First-principles data

Task: estimate the HSE06@PBE result for a (010)-oriented Cd2S2SeZn surface (Imm2, #44) (18.2 Å thick film).
Answer: ionization potential 6.4 eV

Q: What does DFT-LDA give for a (10-10) slab of CuO (copper(II) oxide) (P6_3mc, #186) (10.8 Å thick film)?
A: The surface energy is 0.7 J/m².

Q: What does PBE+D2 give for Al4Ni (I4/m, #87) (remark: doubtful: it includes the strain energy of another functional's geometry)?
A: The energy of formation is -0.2 eV per atom.

Q: What does DFT (r2SCAN) give for Cd2Mg4O7Zn (Cm, #8)?
A: The volume is 11 Å³ per atom.

Task: estimate the DFT (PBEsol) result for CNTi2 (R-3m, #166).
Answer: density of states within about 0.2 eV of the Fermi level 0.324 states/eV per atom and mean Fermi velocity 6.104 10⁵ m/s

Q: What does optB86b-vdW give for an ultrathin sheet of ordered SnSe0.5Te0.5 (P2_1/m, #11) (layer count 1) (remark: doubtful: it includes the strain energy of another functional's geometry)?
A: The energy of formation is -0.2 eV per atom.

Task: estimate the DFT (r2SCAN) result for a (110) slab of BN (boron nitride) (F-43m, #216) (3.8 Å thick film).
Answer: mean distance to the nearest neighbour 1.482 Å, distance between the film's outermost nuclei 2.618 Å and shortest distance between two atoms 1.451 Å

Q: What does vdW-DF2 give for a sheet of alpha-MoO3 (Pnma) (1 layer)?
A: The cleavage energy is 0.4 J/m².

Q: What does PW91 give for phosphorus incorporated on the oxygen sublattice (site 2 of 6) in Bi2Ti4O11 (bismuth tetratitanate) (C2/m, #12) (9.09% P doping) (remark: doubtful)?
A: The net spin moment of the cell is 1 μB and the largest spin moment on one atom is 0.235 μB.

Task: estimate the HSE06+D3(BJ) result for a (11-20)-oriented wurtzite zinc(II) selenide surface (P6_3mc, #186) (8.1 Å thick film).
Answer: calculated band gap 3.2 eV
In experiments on bulk ZnSe (wurtzite, P63mc), the band gap is 2.8 eV.

Q: What does DFT (PBE) give for Sr2ZrTiO6 (I4/m)?
A: The lattice constant a is 5.688 Å, the lattice constant c is 8.162 Å, the density is 5.161 g/cm³, the mean distance to the nearest neighbour is 2.125 Å and the mean distance from Sr to its 12 nearest neighbours is 2.866 Å.

Q: What does DFT (PBEsol) give for a neutral interstitial carbon atom in Al4CuRu (P4/mmm, #123) (24 atoms/cell)?
A: The density of states within about 0.4 eV of the Fermi level is 0.337 states/eV per atom.

Q: What does DFT (PBE) give for gallium incorporated on the silicon sublattice (site 2 of 2) in C2HfSi (P3m1, #156) (1 out of 8) (remark: doubtful: the moment doesn't fit the electron count, so bands are partly filled on this k-mesh)?
A: The net spin moment of the cell is 0.793 μB and the largest spin moment on one atom is 0.090 μB.

Task: estimate the TPSS result for ordered W0.75Mo0.25S2 (P-6m2, #187).
Answer: calculated widest gap near the Fermi level 0.837 eV and calculated gap between filled and empty levels 0.837 eV
In experiments on W0.75Mo0.25S2 (alloy, P63/mmc), the band gap is 2.27 eV (1 layer, 300 K, scanning tunnelling spectroscopy).

Q: What does PBEsol+D3(BJ) give for an ultrathin sheet of BiTeI (bismuth telluride iodide) (P3m1, #156) (3L)?
A: The mean electron mass is 0.34 electron masses.

Q: What does TPSS give for the (010) surface of Ge2BiSbTe5 (Cm) (12.3 Å film) (remark: doubtful: it includes the strain energy of another functional's geometry)?
A: The surface energy is 0.1 J/m².

Q: What does DFT (PBEsol) give for a (100) slab of MgSiO3 (magnesium metasilicate) (C2/m, #12) (10.3 Å thick film)?
A: The calculated smallest direct gap is 3.244 eV.
Measurements on bulk MgSiO3 (enstatite, Pbca) find a band gap of 8.8 eV (300 K, normal-incidence specular reflectance).

Q: What does DFT (PBEsol) give for a (11-20)-oriented WC-type chromium monocarbide surface (6.7 Å thick film) (remark: doubtful)?
A: The mean distance to the nearest neighbour is 1.946 Å, the distance between the film's outermost nuclei is 5.161 Å and the shortest distance between two atoms is 1.872 Å.

Q: What does PBE+D3(BJ) give for an ultrathin sheet of BiSbTe3 (R3m, #160) (3L)?
A: The cleavage energy is 0.5 J/m².

Q: What does DFT (PBEsol) give for a neutral interstitial carbon atom in rocksalt scandium mononitride (Fm-3m, #225) (32 atoms/cell)?
A: The density of states within about 0.4 eV of the Fermi level is 0.127 states/eV per atom.

Task: estimate the r²SCAN+D3(BJ) result for LiOH (anhydrous lithium hydroxide) (P4/nmm, #129).
Answer: volume 8 Å³ per atom
In experiments on LiOH (P4/nmm), the volume is 9.08 Å³/atom (diffraction).

Task: estimate the DFT (PBEsol) result for indium incorporated on the zinc sublattice in Mn2S4Zn (I4_1/amd, #141) (1 out of 4).
Answer: lattice constant a 6.862 Å, lattice constant c 9.694 Å, mean distance from the doped site to its 4 nearest neighbours 2.436 Å and change in volume per atom 2.120 %

Task: estimate the DFT (PBE) result for the (110) surface of Cd2V2O7 (C2/m) (16.6 Å film).
Answer: electron affinity 4.6 eV

Task: estimate the DFT (r2SCAN) result for a (100)-oriented Ir2Si2TaZr surface (Pmn2_1, #31) (7.8 Å thick film).
Answer: calculated band gap 0.0 eV

Q: What does DFT-LDA give for C54 TiGe2 (Fddd)?
A: The lattice constant a is 4.949 Å, the lattice constant b is 8.452 Å, the lattice constant c is 8.651 Å, the density is 7.090 g/cm³, the mean distance to the nearest neighbour is 2.585 Å and the shortest distance between two atoms is 2.585 Å.
Experiment gives it a = 8.611, b = 5.031, c = 8.789 Å (powder XRD, on the paper's own axes) and a density of 6.69 g/cm³ (TiSi2 type, X-ray).

Q: What does DFT-LDA give for a (0001)-oriented 4H-elemental silver surface (P6_3/mmc, #194) (11.8 Å thick film)?
A: The surface energy is 1.1 J/m².
When Ag (Fm-3m) is measured, the mean surface energy is 1.14 J/m².

Q: What does MACE-MPA-0 (machine-learned potential) give for a neutral aluminum monovacancy (4-fold site) in Al4O8Sn (C2/m, #12) (26-atom cell, chemical potentials of the pure elements)?
A: The defect formation energy is 12.0 eV.

Task: estimate the HSE03 result for the (11-20) surface of ScGaZnO4 (R3m) (8.2 Å film).
Answer: electron affinity 2.8 eV

Task: estimate the DFT-LDA result for an ultrathin sheet of alpha-titanium nitride bromide (layer count 1).
Answer: cleavage energy 0.1 J/m²

Task: estimate the DFT-LDA result for a (100)-oriented AlCu surface (C2/m, #12) (11.3 Å thick film).
Answer: work function 4.8 eV

Q: What does hybrid DFT (HSE06) give for a (110)-oriented ordered Sc0.5In0.5N surface (P4/mmm, #123) (9.2 Å thick film)?
A: The ionization potential is 4.2 eV.

Q: What does MACE-MPA-0 (machine-learned potential) give for a neutral mercury monovacancy in FeHgPt2 (P4/mmm, #123) (32-atom cell, chemical potentials of the pure elements)?
A: The defect formation energy is -0.2 eV.